Simulation summary

compound; space group; case; experiment; theory; V/N [A^3/atom]
marcasite FeS₂; Pnnm; under biaxial strain of -1.5% in the (001) plane; unstrained FeS2 (Pnnm): volume 13.61 Å³/atom (diffraction); LDA; 12.4
YIn2N3; C2/c; -; -; PBEsol; 13.2
Ge₃C; P3m1; -; -; LDA; 16.9
Hf₂Ti₂NbN₅; Cm; -; -; PBEsol; 10.4